Calculated properties

[r2SCAN+rVV10] GdSb₁₇As₆TeS₃₅ (P1, triclinic) (remark: the magnetic order is undecided): largest atomic moment = 6.98 μB, magnetisation = 0.06 T, lead of parallel spins over the best other order = 0.0 meV per magnetic atom
[r2SCAN+U] Ca₆Fe₅Ge₅O₂₄ (I4₁/a, tetragonal) (remark: the magnetic order is undecided): largest atomic moment = 4.06 μB, magnetisation = 0.22 T
[DFT (r2SCAN)] Ba₃Sr₂Sc₄NbO₁₃ (P2/m, monoclinic) (remark: the magnetic order is undecided): largest atomic moment = 0.04 μB, magnetisation = 0.03 T, size of the spin polarisation at Fermi level = 57 %
[DFT (r2SCAN)] V8S7 (Pm): largest atomic moment = 2.17 μB, magnetisation = 0.00 T
[DFT (r2SCAN)] Zr₂Mn₃Si (P6₃/mmc, hexagonal) (remark: the magnetic order is undecided): largest atomic moment = 3.25 μB, magnetisation = 0.00 T, size of the spin polarisation at Fermi level = 0.00 %, lead of parallel spins over the best other order = -46 meV per magnetic atom
[DFT (r2SCAN)] Ba₃ScTi₂O₉ (Cmcm, orthorhombic): largest atomic moment = 0.44 μB, magnetisation = 0.00 T, lead of parallel spins over the best other order = -2.5 meV per magnetic atom
[DFT (r2SCAN)] Gd₈Lu₄Al₁₇Si₃O₄₅N₃ (P1, triclinic) (remark: the magnetic order is undecided): largest atomic moment = 6.87 μB, magnetisation = 0.00 T, lead of parallel spins over the best other order = -1 meV per magnetic atom
[DFT (r2SCAN)] GdY₂Sc₃O₆(O₂)₃ (Cm, monoclinic) (remark: the magnetic order is undecided): largest atomic moment = 6.88 μB, magnetisation = 0.36 T, lead of parallel spins over the best other order = -1 meV per magnetic atom
[hybrid DFT (HSE06)] CuGa₂O₄ (P4₁22, tetragonal): largest atomic moment = 0.77 μB, magnetisation = 0.00 T, lead of parallel spins over the best other order = -7 meV per magnetic atom
[r2SCANh] Ba35GdGe16O4 (Pm) (remark: the magnetic order is undecided): largest atomic moment = 7.24 μB, magnetisation = 0.05 T
[r2SCAN+rVV10] Hf₂RuTe₂ (I4/mmm, tetragonal) (remark: the magnetic order is undecided): largest atomic moment = 1.07 μB, magnetisation = 0.11 T, size of the spin polarisation at Fermi level = 40 %, lead of parallel spins over the best other order = 2.9 meV per magnetic atom
[r2SCAN+U] NiGeO₃ (R-3, rhombohedral): largest atomic moment = 1.70 μB, magnetisation = 0.00 T, lead of parallel spins over the best other order = -3 meV per magnetic atom
[DFT (r2SCAN)] Ba₄Y₂Cu₅FeO₁₄ (Cmmm, orthorhombic): largest atomic moment = 2.51 μB, magnetisation = 0.00 T, size of the spin polarisation at Fermi level = 0.00 %, lead of parallel spins over the best other order = -128 meV per magnetic atom
[r2SCAN+rVV10] GdCuMg₂(BF₄)₈ (P-1, triclinic) (remark: the magnetic order is undecided): largest atomic moment = 6.76 μB, magnetisation = 0.17 T, lead of parallel spins over the best other order = 0.0 meV per magnetic atom
[DFT (r2SCAN)] cubic perovskite SrCoO3 (Pm-3m): largest atomic moment = 2.17 μB, magnetisation = 0.60 T, size of the spin polarisation at Fermi level = 64 %, lead of parallel spins over the best other order = 37 meV per magnetic atom; vs experimental value: ordered moment = 2.1 μB (cubic perovskite, polycrystal, for Co, electrochemical synthesis), net moment = 0.5 μB/atom (on a bulk sample)
[hybrid DFT (HSE06)] Ni5Nb4O15 (P-3): largest atomic moment = 1.71 μB, magnetisation = 0.00 T, lead of parallel spins over the best other order = -7 meV per magnetic atom